{"compound": "Li4Ta3NbO12", "space_group": "R3", "method": "r²SCANh", "calculated band gap [eV]": 5.06, "lab value": "LiNb0.25Ta0.75O3 (alloy, R3c): band gap 4.18 eV (diffuse reflectance)"}
{"compound": "Ca9Sn3O2", "space_group": "P-3m1", "method": "AMSET without the carriers' screening of phonons (r²SCAN's bands fitted to HSE06's, with spin-orbit coupling)", "share of polar phonons in the pure crystal's scattering of holes at 600 K [%]": 94, "ratio of the best axis's peak power factor with holes at 600 K by AMSET to the worst axis's at that doping": 1.3, "peak power factor with holes at 600 K by AMSET along the best axis [μW/(cm K²)]": 12.5, "conductivity with 10¹⁹ holes per cm³ at 600 K by AMSET [S/cm]": 13, "mobility with 10¹⁹ holes per cm³ at 600 K by AMSET [cm²/(V s)]": 8}
{"compound": "ScSn2", "space_group": "Cmcm", "method": "r²SCAN", "shear modulus [GPa]": 41, "Young's modulus [GPa]": 102}
{"compound": "Al3BP4", "space_group": "P-43m", "method": "HSE", "calculated least direct gap [eV]": 1.97}
{"compound": "alpha-gadolinium metal", "system": "(0001) surface", "method": "r²SCAN", "surface energy [J/m²]": 0.91}
{"compound": "CaPdIn4 intermetallic", "space_group": "#63", "method": "r²SCAN+rVV10", "shear modulus [GPa]": 29, "Young's modulus [GPa]": 76}
{"compound": "AgCd2GaS4", "space_group": "Pmn21", "system": "(100) surface", "method": "r²SCAN+rVV10", "surface energy [J/m²]": 0.56}
{"compound": "thorium carbide (Th5C)", "space_group": "#166", "method": "the bands' velocities (r²SCAN, with PBEsol's spin-orbit correction)", "plasma energy in r2SCAN, with any correction for spin-orbit coupling [eV]": 4.30}